formula; symmetry; system; method; V/N [Å³ per atom]; measured
CaGa4P4S; R3m; -; r2SCAN; 22; -
Ag2HgPbTe4; I-42m; -; PBEsol; 34; -
W8Pd; I4/mmm; -; HISS; 16; -
HfZrGa; P6_3/mmc; -; r2SCAN; 20; -
Ti2FeIr2NiAl2; P-4m2; -; PBEsol; 13; -
Nowotny–Juza lithium zinc phosphide; -; at 12 GPa; r2SCAN; 14; LiZnP (F-43m) at ambient pressure: volume = 16.08 Å³/atom (diffraction)
manganese aluminum; Pm-3m; +1.6% equibiaxial strain in (110); HSE06; 15; -
ordered In0.5Ga0.5Bi; P3m1; -; PET-MAD-S 1.6 (machine-learned potential); 35; -
CsKSe; P4_2/mmc; -; SG4; 44; -
MgLaRhGe2; I-4m2; -; r2SCAN; 20; -
SnSi4C; Imm2; -; HSE06; 18; -
Ba2CdS3; Immm; -; r2SCAN; 29; Ba2CdS3 (Pnma): volume = 27.77 Å³/atom (diffraction)